Calculated properties

r²SCAN with spin-orbit coupling gives PbLu2F8 in C2/m a bandgap computed using r2SCAN with SOC of 5.00 eV.

r²SCAN with spin-orbit coupling gives BiBr in C2/m, no. 12 a bandgap computed using r2SCAN with SOC of 0.17 eV.

r²SCAN with spin-orbit coupling gives Rb2PtAs2 in Cmcm a bandgap computed using r2SCAN with SOC of 1.25 eV.

r²SCAN with spin-orbit coupling predicts that Rb2CuAuCl6 in I4/mmm, no. 139 has a bandgap computed using r2SCAN with SOC of 0.23 eV.

r²SCAN with spin-orbit coupling predicts that Sn5Sb2Te8 in P-3m1, no. 164 has a bandgap computed using r2SCAN with SOC of 0.00 eV.

r²SCAN with spin-orbit coupling predicts that PtSnTe in P213 has a bandgap computed using r2SCAN with SOC of 0.18 eV.

r²SCAN with spin-orbit coupling predicts that defect chalcopyrite ZnIn2Te4 has a bandgap computed using r2SCAN with SOC of 1.13 eV. In experiments on it, the band gap is 1.4 eV (roughly, a direct gap, at an unstated temperature, by optical absorption).

r²SCAN with spin-orbit coupling predicts that defect chalcopyrite ZnAl2Te4 has a bandgap computed using r2SCAN with SOC of 1.89 eV.